Computed values

We ran PBEsol on Rb2SBr4 [I4/mmm] and found that its volume is 36.5 Å³ per atom.

We ran rVV10 on ZrTeH2 [R-3m] and found that its volume is 15.3 Å³ per atom.

When NbS2 [R-3m] is calculated with optB86b-vdW, the volume is 19.6 Å³ per atom.

When IrPTe [Pca2_1] is calculated with r2SCAN, the volume is 18.7 Å³ per atom.

When zinc-blende GaBi is calculated with r2SCAN, the volume is 32.1 Å³ per atom.

We ran AM05 on Pb2SnS3 [Immm] (+1.5% biaxial strain in the (010) plane) and found that its volume is 26.4 Å³ per atom.

We ran r2SCAN on ZrSi [Fm-3m] and found that its volume is 19.7 Å³ per atom. As measured, ZrSi (Cmcm) has a volume of 17.49 Å³/atom (diffraction).

We ran r2SCAN on CdSnF6 [Fm-3m] and found that its volume is 18.3 Å³ per atom. As measured, CdSnF6 (R-3) has a volume of 15.06 Å³/atom (diffraction).